DFT results

- orthorhombic As1 K1 Mn4 Se3 (Amm2): DFT-HSE06 volume per atom 29 Å3/atom
- hexagonal LaPtAl intermetallic (P-62m): DFT-r2SCAN volume per atom 22 Å3/atom
- MgV2Te3 (Cmc21): r2SCAN+rVV10 volume per atom 24 Å3/atom
- triclinic B1 Be1 C1 N3 (P1): DFT-r2SCAN volume per atom 9 Å3/atom
- CsCeCuSe3 (Cmcm): DFT-r2SCAN volume per atom 30 Å3/atom
- cubic V₇Rh intermetallic (Im-3m): DFT-r2SCAN volume per atom 13 Å3/atom
- orthorhombic Ca₂CdSb₂ (calcium cadmium antimonide) (Pnma): r2SCAN+rVV10 volume per atom 29 Å3/atom; vs observed: volume = 29.25 Å³/atom (120 K, diffraction)
- NaMo3Te3 (P63/m): r2SCAN+rVV10 volume per atom 24 Å3/atom
- KV3O5 (P-1): r2SCAN+U volume per atom 12 Å3/atom
- ZnMnCrO4 (C2221): DFT-r2SCAN volume per atom 10 Å3/atom
- tetragonal Br2 O5 Sc2 Sr3 (I4/mmm): r2SCAN+rVV10 volume per atom 17 Å3/atom
- trigonal Ba₅Co₅O₁₄ (barium cobalt oxide) (P-3m1): r2SCAN+U volume per atom 14 Å3/atom